DFT results

Crystal; Symmetry; Case; Method; Remark; Result; observed
Ge2PbSeTe2; Cm; -; PBEsol; -; ΔEf -0.22 eV per atom; -
AgAl8Gd2Ge4Pt; C2/m; -; HSE06; -; volume 19.9 Å^3/atom; -
AlGaRe2Si2; I-4m2; -; PET-OMAD-S (machine-learned potential); -; "VRH shear modulus G 145.2 GPa; Young's modulus (Voigt–Reuss–Hill average) 351.4 GPa; maximum zone-centre vibrational frequency of the computational cell 465.8 1/cm; energy per atom referenced to the P4mm atomic arrangement 5.450 meV atom⁻¹; ν (Hill average) 0.210; polycrystalline longitudinal sound velocity 6.058 km s⁻¹"; -
B2Fe2Pt; P4/mbm; -; PBEsol; -; "density 11.44 g cm⁻³; mean NN distance 2.040 Å; a 5.558 Å; lattice constant c 3.088 Å; average Pt-site bond length (4 nearest neighbors) 2.236 Å"; -
GaIn3S4; Cm; +1% biaxial strain parallel to (100); rev-vdW-DF2; -; theoretical min. direct gap 0.481 eV; -
Ca6In2O; Fm-3m; +2% biaxial (110) strain at constant perpendicular cell length; HSE06; -; theoretical Eg 0.00 eV; -
B2N3PSb2; R3m; -; r2SCAN+rVV10; -; "density 5.767 g cm⁻³; mean NN distance 1.870 Å; a 2.858 Å; lattice constant c 41.30 Å; avg. 1NN shell distance (Sb site) 2.151 Å"; -
PtAu4Li4; I4/mmm; -; PET-MAD-S 1.6 (machine-learned potential); -; ΔEf -0.52 eV per atom; -
AgAu8Pb2; C2/m; -; PBEsol; -; density of states within about 0.4 eV of the Fermi energy 0.327 states/eV per atom; -
F14In2SbSc3; Imm2; under an applied pressure of 15 GPa; r²SCAN; -; harmonic average of the effective mass of holes over crystal directions 3.586 m_0; -
rock-salt VN; Fm-3m; at 4 GPa; r2SCAN-L; -; "density of states within about 0.2 eV of the Fermi energy 0.849 states/eV per atom; ⟨vF⟩ 4.214 10⁵ m/s"; -
InN2Y3; P6_3/mmc; -; PET-MAD-S 1.6 (machine-learned potential); -; bulk elastic modulus 108 GPa; -
GaHSiSr; P3m1; -2.4% biaxial strain parallel to (10-10); HSE06; -; "lattice constant c 4.865 Å; density 4.281 g cm⁻³; strain component in the direction normal to (10-10) 1.039 %"; unstrained GaHSiSr (P3m1): a = 4.188, c = 5.003 Å (diffraction)
HgIrLi2; I4/mmm; -; SG4; -; volume 14.4 Å^3/atom; -
MnS; R-3m; -; PBEsol; -; "density 4.531 g cm⁻³; mean NN distance 2.517 Å; a 3.573 Å; lattice constant c 8.653 Å; average S-site bond length (6 nearest neighbors) 2.517 Å"; MnS (α, cubic, Fm-3m): density = 4 g/cm³ (298 K)
SrCaPd2Al4Si2; C2; +2.4% biaxial strain in the (100) plane; HSE03+SOC; -; density of states within about 0.2 eV of the Fermi energy 0.239 states/eV per atom; -
Mn6S4SeTe; Cm; -; HSE06; not the ground state; theoretical Eg 1.32 eV; -
GeMgO3; P2_1/m; under an applied pressure of 3 GPa; HSE06+BSE; -; "lowest direct exciton binding energy 0.656 eV; optical gap (lowest bright exciton) 4.730 eV; refractive index at 589 nm including excitonic effects 1.812"; GeMgO3 (phase not stated) at ambient pressure: refractive index = 1.759 (at 589 nm, greatest principal value)
ZnSc2GeN4; I-42m; on the lattice of ZnIn2GeN4; PBEsol; -; theoretical min. direct gap 2.656 eV; -
GaTiZnZr; I-4m2; -2.4% biaxial strain parallel to (001); LDA; -; volume 15.6 Å^3/atom; -
KLiCdO2; C2/m; -; HSE06; -; volume 15.4 Å^3/atom; -
AlBiFe2O6; P4/mmm; -; HSEsol; -; theoretical Eg 0.00 eV; -
C8H6O2; P2_1/c; -; HSE06+D3(BJ); -; ΔEf -0.13 eV per atom; -
Hf2N4NbV; P-1; P-1 ordered phase, 60% dissimilar pairs; PET-MAD-S 1.6 (machine-learned potential); -; ΔEf -1.58 eV per atom; -
MoN; P6_3/mmc; under uniaxial strain of +1.6% in the [1-100] direction; PET-OMat-S (machine-learned potential); -; volume 10.2 Å^3/atom; unstrained MoN (P63mc): volume = 10.01 Å³/atom (diffraction)
Ti2HfZrRh12; I4/mmm; -; PBEsol; -; volume 14.3 Å^3/atom; -
GdVO4; I41/amd; +1.5% uniaxial strain along [110]; HSE06; -; magnetization M 1.17 μB/atom; -
Cu2Ti; Cmcm; -; r²SCAN; -; density of states within about 0.2 eV of the Fermi energy 0.512 states/eV per atom; -
AgBaHfNaS4; P-42c; -; PBEsol0; -; theoretical Eg 3.26 eV; -
Mg2Ga2O5; P63/mmc; on the lattice of Mg2In2O5; r²SCAN; -; "reflectance (589 nm) 14.41 %; index of refraction at 589 nm 2.217; imaginary refractive index (589 nm) 0.108; index of refraction at 193 nm 2.069; imaginary refractive index (193 nm) 0.616"; -
I6KMnSnTl; R3; -; r²SCAN; -; "harmonic average of the effective mass of holes over crystal directions 0.489 m_0; largest on-site spin moment 4.470 μB"; -
CCoReSi2Y2; Cm; -; PET-OMat-S (machine-learned potential); -; volume 16.5 Å^3/atom; -